* WTe2 (space group P-6m2), -1.5% biaxial strain in the (0001) plane: r²SCAN+rVV10 energy relative to the unstrained structure 5.893 meV per atom, average in-plane normal stress (+ tensile, − compressive) -2.409 GPa
* CH3N3O2S (space group P-1), at 1 GPa: optB86b-vdW calculated band-gap energy 4.0 eV
* Zr2TiZn3 (space group P4/mmm): AM05 (remark: doubtful: it includes the strain energy of another functional's geometry) ΔH_f -0.3 eV atom⁻¹
* TiNi3SiGe (space group P-6m2): PET-OMat-S (machine-learned potential) (remark: without LO-TO splitting) maximum zone-center phonon frequency (no LO-TO splitting) 420 1/cm
* Cs3VO4 (space group Imm2), on the lattice of Cs3TaO4: LDA+U (remark: doubtful) hole effective mass (harmonic mean over directions) 4.445 m₀
* CdZrSi2O7 (space group C2), -1.5% uniaxial strain along [100]: DFT (PBEsol) average volume per atom 12 Å³ per atom
* InGa4AsPSb3 (space group P1), on the lattice of InAl4AsPSb3: WC calculated band-gap energy 0.0 eV
* BaPd5 (space group F-43m): hybrid DFT (HSE06) DOS within ~0.2 eV of E_F 0.622 states/eV per atom
* Pb8S5SeTe2 (space group P2/m): DFT (r2SCAN) cell parameter a 7.526 Å, lattice parameter b 4.346 Å, c lattice constant 14.40 Å, density 7.705 g/cm^3, mean nearest-neighbour (NN) spacing 3.021 Å, lattice angle β of the conventional cell 99.97 degrees
* PSeO (space group I4/mmm): MACE-MPA-0 (machine-learned potential) average volume per atom 16 Å³ per atom
* C8H8OS2 (space group P-1), +1.5% biaxial strain in the (001) plane: MACE-MPA-0+D3(BJ) (machine-learned potential) (remark: doubtful: it relaxed to a cell whose proportions differ from the given one's by over 8%) average volume per atom 11 Å³ per atom [measured: unstrained C8H8OS2 (P-1): volume = 10.56 Å³/atom (123 K, diffraction)]
* WRu6Ti5 (space group Cmmm): r²SCAN+D3(BJ) average volume per atom 14 Å³ per atom
* Cr2TiTa2C5 (space group R3m): DFT (PBEsol) ΔH_f -0.4 eV atom⁻¹
* CaNi2AlAs (space group I-4m2): BEEF-vdW DOS within ~0.2 eV of E_F 0.580 states/eV per atom
* antifluorite Rb2O (space group Fm-3m): WC average volume per atom 25 Å³ per atom [measured: volume = 25.52 Å³/atom (diffraction)]
* Ag3AsS4 (space group Pmn2_1), +6.75% shear strain between [100] and [010]: DFT (PBEsol) (remark: doubtful) hole effective mass (harmonic mean over directions) 0.387 m₀
* Pb2CSn (space group Ama2), +0.5% biaxial strain in the (001) plane: WC DOS within ~0.2 eV of E_F 0.330 states/eV per atom
* Cd2Al2SiGeO8F2 (space group C2), -2.4% uniaxial strain along [010]: hybrid DFT (HSE06) calculated lowest direct bandgap 4.502 eV, energy relative to the unstrained structure 4.995 meV per atom, applied uniaxial stress (σ > 0 for tension) -6.072 GPa
* Cd3HgSe4 (space group Pm), -1.2% biaxial strain in the (100) plane: DFT (r2SCAN) energy relative to the unstrained structure 2.421 meV per atom, average in-plane normal stress (+ tensile, − compressive) -1.008 GPa
* α-TeVO4: DFT (PBEsol) net spin moment 0.2 Bohr magnetons per atom
* RbMgBiCl6 (space group P312), at 3 GPa: hybrid DFT (HSE06) change in cell volume -14.44 %
* LiTaO3 (space group R-3c), +4.5% shear strain between [0001] and [1-100]: evGW0@r²SCAN calculated band-gap energy 4.9 eV [measured: unstrained LiTaO3 (R3c): band gap = 4.8 eV (powder, UV-vis diffuse reflectance)]
* Föppl-structure LiO, +0.75% uniaxial strain along [1-100]: DFT (r2SCAN) average electron effective mass 0.93 m₀
* W (space group Pm-3n), +2% uniaxial strain along [111], other dimensions held: DFT (PBEsol) calculated band-gap energy 0.0 eV [measured: unstrained W (β, Pm-3n): band gap = 0 eV (a metal, no gap)]
* Ga4NAs3 (space group P3m1): TASK DOS within ~0.2 eV of E_F 0.043 states/eV per atom
* ZrCoSi (space group Pnma): HISS DOS within ~0.4 eV of E_F 0.432 states/eV per atom
* LiAuH2 (space group R-3m): SevenNet-0 (machine-learned potential) c11 35.84 GPa, c12 67.94 GPa, c13 -3.37 GPa, c33 8.15 GPa, c44 13.20 GPa
* CsLaS2 (space group R-3m), -0.8% biaxial strain in the (11-20) plane: DFT (PBEsol) average volume per atom 31 Å³ per atom
* C5H4N2O3Te2 (space group P-1): r²SCAN+D3(BJ) ΔH_f -0.3 eV atom⁻¹
* CO2 (space group P42/mnm): vdW-DF-cx average electron effective mass 0.75 m₀
* RbIrS2 (space group P6_3/mmc): hybrid DFT (HSE06) frequency of the lowest Γ-point optical mode (negative values denote imaginary frequencies) 38.70 1/cm
* ScCo2Ga (space group Cmcm): MACE-MPA-0 (machine-learned potential) (remark: doubtful: it relaxed to a cell whose proportions differ from the given one's by over 8%) frequency of the lowest Γ-point optical mode (negative values denote imaginary frequencies) -46.59 1/cm